According to r²SCAN, Y3Ga5O12 (yttrium gallium garnet) (space group Ia-3d) has a volume per atom of 11.6 Å^3/atom. In experiments on it, the volume is 11.55 Å³/atom (diffraction).